Task: estimate the DFT-LDA result for monoclinic IrSb$_{3}$Se$_{3}$S$_{5}$ (space group Cm, No. 8) (remark: doubtful: it includes the strain energy of another functional's geometry).
Answer: enthalpy of formation -0.35 eV/atom

Q: What does r2SCAN0 give for orthorhombic Li$_{2}$O (space group Pnma, No. 62) (+0.75% [001] uniaxial strain)?
A: The calculated band-gap energy is 8.85 eV.
When unstrained Li2O (Fm-3m) is measured, the band gap is 8.0 eV.

Q: What does r2SCAN meta-GGA give for AlYO$_{3}$ perovskite (biaxially strained by +0.5% in the (001) plane)?
A: The electron effective mass is 1.78 m_e.

Q: What does GGA-PBEsol give for zinc-blende CdSe (space group F-43m) (+2.25% uniaxial strain along [111])?
A: The electron effective mass is 0.05 m_e.
As measured, CdSe (F-43m) has an electron mass of 0.119 m_e (film, doped, 10.5 nm, 4.2 K, cyclotron resonance).